Volume, by material and method

ReH7C2O5 (P-1)
- calculated, r2SCAN+rVV10: 8.89 Å³/atom
- lab: 9.44 Å³/atom (193 K, diffraction)

BaLa2MnS5 (I4/mcm)
- calculated, DFT-PBE: 24.49 Å³/atom
- calculated, DFT-r2SCAN: 24.7 Å³/atom
- lab: 24.61 Å³/atom (diffraction)
- lab: 24.40 Å³/atom (diffraction)

C28H18N2O2 (P21/c)
- calculated, r2SCAN+D4: 9.262 Å³/atom
- calculated, optPBE-vdW: 9.634 Å³/atom
- calculated, rVV10: 9.265 Å³/atom
- calculated, r2SCAN+D3(BJ): 9.195 Å³/atom
- lab: 9.75 Å³/atom (296 K, diffraction)

Na6CoS4 (P63mc)
- calculated, DFT-r2SCAN: 21.16 Å³/atom
- lab: 21.49 Å³/atom (diffraction)

C10H16Ag2I4N4 (P-1)
- calculated, r2SCAN+rVV10: 13.2 Å³/atom
- lab: 13.15 Å³/atom (293 K, diffraction)

Nb3Au (Pm-3n)
- calculated, vdW-DF3-opt2: 17.57 Å³/atom
- calculated, DFT-PBE: 17.93 Å³/atom
- calculated, DFT-HSE06: 17.59 Å³/atom
- calculated, PBE0: 17.64 Å³/atom
- calculated, DFT-r2SCAN: 17.75 Å³/atom
- calculated, DFT (LDA): 16.96 Å³/atom
- calculated, r2SCAN+rVV10: 17.6 Å³/atom
- calculated, SevenNet-0 (machine-learned potential): 18.17 Å³/atom
- lab: 17.66 Å³/atom (diffraction)
- lab: 17.73 Å³/atom (diffraction)
- lab: 17.56 Å³/atom (diffraction)

CsAgFeF6 (Pnma)
- calculated, r2SCAN+U: 16.31 Å³/atom
- lab: 16.27 Å³/atom (diffraction)

C4H5O2N3 (P21)
- calculated, r2SCAN+rVV10: 8.46 Å³/atom
- lab: 9.91 Å³/atom (170 K, diffraction)
- lab: 9.19 Å³/atom (296 K, diffraction)